formula, space group, system, measured, theory, remark, result
MgGeP2, "I-42d, No. 122", -, -, DFT-PBEsol, doubtful, mean electronic relative permittivity 9.682; long-wavelength refractive index (mean over directions) 3.111
In5PAs4, "Cm, No. 8", "Ge substitutional on In (site 2 of 5), sublattice concentration 1/15", -, DFT-PBEsol, -, lattice constant a 7.420 Å; lattice constant b 4.279 Å; lattice constant c 17.51 Å; mean distance from the doped site to its 4 nearest neighbours 2.516 Å; change in volume per atom -0.660 %
IrCoSi2(100) surface, "P2_1, No. 4", 9.2 Å thick film, -, LDA (VWN), doubtful: it includes the strain energy of another functional's geometry, surface energy 2.62 J/m2
MgCd2ZnO4, "Amm2, No. 38", -, -, DFT-PBEsol, -, energy of formation -1.52 eV/atom
NaO3Br(001) surface, "P2_13, No. 198", 13.3 Å thick film, -, DFT-PBEsol, -, electron affinity 2.50 eV
orthorhombic WTe2, -, -, "a = 3.496, b = 6.282, c = 14.073 Å (orthorhombic Td, earlier experimental lattice parameter, on the paper's own axes), density 9.43 g/cm³ (orthorhombic, 298 K)", PBE+D3(BJ), -, lattice constant a 3.482 Å; lattice constant b 6.263 Å; lattice constant c 13.49 Å; density 9.915 g/cm³; mean distance to the nearest neighbour 2.740 Å; mean spacing of the layers 6.743 Å
D1a WNi4, -, -, -, DFT-PBEsol, doubtful: it includes the strain energy of another functional's geometry, energy of formation -0.11 eV/atom
Fe2SSe, P4mm, "sheet, 1 layer", -, DFT-PBE, doubtful: it includes the strain energy of another functional's geometry, energy of formation -0.37 eV/atom
Sn2PtS3Se3, -, "neutral Se vacancy (site 1 of 3) in a sheet, 27-atom cell, from the pure elements", -, DFT-PBEsol, doubtful: it includes the strain energy of another functional's geometry, defect formation energy 1.81 eV
BiSbSeTe2, P21/m, "sheet, 2 layers", -, PBE+D3(BJ), -, electron affinity 4.45 eV
tausonite (SrTiO3), -, -, volume 11.85 Å³/atom (diffraction), SevenNet-0 (machine-learned potential), -, volume 12.3 Å³/atom
TaTi2C2Si, P3m1, -, -, DFT (LDA), -, density of states within about 0.4 eV of the Fermi level 0.330 states/eV per atom
1T-FeCl2, -, -, "FeCl2 (R-3m): saturation moment per atom 1.467 μB (single crystal, in a saturating field, 4.2 K, saturation magnetisation above the metamagnetic transition)", LDA (VWN), -, net moment 1.33 μB/atom
zinc-blende AlP(110) surface, -, 3.9 Å thick film, -, DFT-PBE, -, surface energy 0.71 J/m2
ScAl2InN4, "Pmmm, No. 47", -, -, MACE-MPA-0+D3(BJ) (machine-learned potential), -, elastic Debye temperature 777.6 K
SnSi2Ge3, P3m1, -, -, DFT-PBEsol, -, energy of formation 0.07 eV/atom